compound  space group  measured  method  shear modulus [GPa]  Young's modulus [GPa]
Fe3Ga3Si2  P-1  -  DFT-r2SCAN  64  165
Sr$_3$CuZn$_3$  Imm2, #44  -  DFT-r2SCAN  11  30
Ti$_2$TaPt$_5$  P4/mmm, #123  -  DFT-r2SCAN  111  291
Na24LaEr7Br48  P-1  -  r2SCAN+rVV10  10  26
YRhIn  P$\bar{6}$2m, #189  -  DFT-r2SCAN  33  89
BiSb$_3$Se$_6$  P2$_1$/m, #11  -  r2SCAN+rVV10  15  37
Fe5Si2B  I4/mcm  -  DFT-PBEsol  121  305
BaCdGeTe$_4$  Ama2, #40  -  r2SCAN+rVV10  13  33
Bi$_2$MgTiO$_6$  P2$_1$/c, #14  -  r2SCAN+rVV10  79  205
Na$_3$Ti$_2$Si$_2$O$_8$(PO$_4$)  Cc, #9  -  r2SCAN+rVV10  60  153
Ag4ZnGa  Pnma  -  DFT-r2SCAN  37  100
Na$_2$CuAlP$_2$  Ibam, #72  -  r2SCAN+rVV10  35  87
Ag2CdSiTe2Se2  C2  -  DFT-r2SCAN  14  39
Cu$_2$CdGeTe$_2$S$_2$  C2, #5  -  DFT-r2SCAN  26  67
BaCa$_2$Pd  Cmcm, #63  -  r2SCAN+rVV10  11  27
HfIn$_{31}$Sb$_{32}$  P$\bar{4}$3m, #215  -  r2SCAN+rVV10  20  52
B2 TiCo  -  shear modulus = 54 GPa, Young's modulus = 143 GPa  DFT-r2SCAN  90  227
Ca$_7$PtSn$_{16}$O$_{32}$  P1, #1  -  DFT-r2SCAN  38  97
HgCd3S4  I-42m  -  r2SCAN+rVV10  15  42
Ga$_4$As$_3$N  P$\bar{4}$3m, #215  -  r2SCAN+rVV10  52  130
VAl5  P6322  -  DFT-r2SCAN  73  178
olivine MgFeSiO$_4$  -  -  r2SCAN+U  59  155
SrMgSn  Pnma  -  DFT-r2SCAN  30  72
Ru$_4$BeSi$_3$  I4/mmm, #139  -  DFT-r2SCAN  138  355